According to r2SCAN+U, Fe$_2$GeO$_5$ (space group I4$_1$/amd, #141) has a volume of 12.1 A^3/atom. At the r2SCAN+rVV10 level, AgO$_6$PSc$_2$ (space group P$\bar{1}$, #2) shows an enthalpy of formation of -2.85 eV per atom. According to r2SCAN, B$_4$CoTa$_3$ (space group Pmmm, #47) has a maximum on-site magnetic moment of 1.63 μ_B, a saturation magnetic polarisation J$_s$ of 0.00 T, a magnitude of the spin polarization at the Fermi level of 0.00 % and an energy gain of the FM state over the most stable alternative spin configuration of -5 meV per magnetic atom. At the r2SCAN+U level, Gd$_2$Ni$_2$O$_5$ (space group P2$_1$/c, #14) (remark: the magnetic order is undecided) shows a saturation magnetic polarisation J$_s$ of 0.36 T and an energy gain of the FM state over the most stable alternative spin configuration of -46 meV per magnetic atom. According to r2SCAN+U, KCeCl<sub>3</sub> (potassium cerium chloride) (space group Pnma, orthorhombic) has an energy by which the lowest altermagnetic ordering is favored over its best non-AM competitor of -1.7 meV per magnetic atom. At the r2SCAN level, CaH$_{18}$Ru$_3$Sr$_5$ (space group Imm2, #44) shows a H$_2$ release energy of 2.08 eV per molecule and a relative mass loss Δm/m$_0$ for the first H$_2$ release step of 1.89 %. According to r2SCAN+rVV10, MgB4O7 (space group Pmn21) has a net magnetic moment μ of 0.00 μB/atom. At the r2SCAN level, As$_4$Ca$_3$Ga$_3$ (space group P2$_1$/m, #11) shows a net magnetic moment μ of 0.00 μB/atom. At the r2SCAN level, CoMgMo (space group Imma, #74) shows a volume of 15.4 A^3/atom. At the r2SCAN level, BCoW (space group Pnma, #62) shows a ρ$_{calc}$ of 13.94 g/cm3, an atomization energy per atom of 6.65 eV per atom and a total DOS at the Fermi energy of 0.197 per eV per atom. Experiment gives it a density of 13.69 g/cm³. According to r2SCAN+U, Sr$_2$CuO$_3$ (distrontium cuprate) (space group Immm, #71) has a volume of 14.5 A^3/atom. In experiments on Sr2CuO3 (Immm), the volume is 14.54 Å³/atom (diffraction). According to r2SCAN, the (011) CoPd$_5$Si$_2$ surface (space group Pmn2$_1$, #31) has a surface formation energy of 1.55 J/m2. At the r2SCAN+rVV10 level, AgCu<sub>2</sub>AsO<sub>4</sub> (space group P1, triclinic) shows a volume of 12.2 A^3/atom. At the r2SCAN level, Ho<sub>4</sub>TcGe (space group P2<sub>1</sub>/m, No. 11) (without spin polarization) shows an enthalpy of formation of -0.40 eV per atom. According to r2SCAN+rVV10, SbSe$_4$Y (space group Pmn2$_1$, #31) has an enthalpy of formation of -1.04 eV per atom. At the r2SCAN level, the (10$\bar{1}$0) Mn$_4$Os$_3$Tc surface (space group P$\bar{6}$m2, #187) shows a surface formation energy of 2.40 J/m2. At the the RPA on the bulk modulus (on r2SCAN's orbitals) level, Ir$_2$MgZn$_5$ (space group Amm2, #38) shows a random phase approximation (RPA) bulk modulus B of 140 GPa. According to r2SCAN, RuCu (space group P-3m1) has a net magnetic moment μ of 0.00 μB/atom. According to r2SCAN+rVV10, AuF$_4$ (space group Fdd2, #43) has a maximum on-site magnetic moment of 0.36 μ_B, a saturation magnetic polarisation J$_s$ of 0.00 T and an energy gain of the FM state over the most stable alternative spin configuration of -7 meV per magnetic atom. At the r2SCAN level, Mo$_7$Si$_3$ (space group P$\bar{1}$, #2) shows a volume of 14.5 A^3/atom. At the r2SCAN level, Be$_2$F$_4$Li$_3$O$_4$P (space group P$\bar{4}$, #81) shows a net magnetic moment μ of 0.00 μB/atom. At the r2SCAN level, AgNiO3 (space group Cmmm) shows a maximum on-site magnetic moment of 0.36 μ_B, a saturation magnetic polarisation J$_s$ of 0.00 T and a magnitude of the spin polarization at the Fermi level of 76 %. According to r2SCAN, Ca$_4$P$_2$Te (space group I$\bar{4}$2d, #122) has an enthalpy of formation of -1.50 eV per atom. According to r2SCAN, Al$_4$Co$_8$Fe$_3$Zr (space group Pm$\bar{3}$m, #221) has a ρ$_{calc}$ of 7.28 g/cm3, a formation energy ΔE$_{cp}$ relative to the most competing phases of 47 meV per atom, an atomization energy per atom of 4.86 eV per atom and a total DOS at the Fermi energy of 0.16 per eV per atom. At the r2SCAN level, Al$_2$OTi$_3$ (space group P4$_1$32, #213) shows a bulk modulus B$_0$ of 158 GPa. At the r2SCAN level, O$_6$V$_5$ (space group C2/m, #12) shows a modulus of elasticity in shear of 99 GPa and an elastic modulus (E) of 253 GPa. At the r2SCAN level, In$_4$C$_4$PH$_{12}$ClF$_{12}$ (space group F$\bar{4}$3m, #216) shows a bulk modulus B$_0$ of 65 GPa. At the r2SCAN level, AgF$_2$ (silver difluoride) (space group I2$_1$2$_1$2$_1$, #24) shows a volume of 16.1 A^3/atom. In the lab, AgF2 (Pbca) shows a volume of 13.59 Å³/atom (diffraction). According to r2SCAN, Ti2MoFe6 (space group P3m1) has an enthalpy of formation of -0.08 eV per atom. At the r2SCAN+rVV10 level, HfLaO$_5$Y (space group Pbca, #61) (ISPIN = 1) shows an enthalpy of formation of -3.86 eV per atom. According to r2SCAN+rVV10, Cu$_2$P$_2$Pt (space group P2$_1$/c, #14) has a ρ$_{calc}$ of 8.76 g/cm3, a formation energy ΔE$_{cp}$ relative to the most competing phases of 234 meV per atom, an atomization energy per atom of 4.54 eV per atom and a total DOS at the Fermi energy of 0.06 per eV per atom. At the the learned potential PET-MAD, at its own relaxed structure and not DFT's level, Ga6B5 (space group P1) shows a V$_0$ (MLIP-relaxed structure) of 14.30 A^3/atom, a MLIP formation energy (MLIP-relaxed structures) of 0.220 eV per atom and a ΔE$_{MLIP}$ vs. competing phases (all phases MLIP-relaxed) of 220 meV per atom.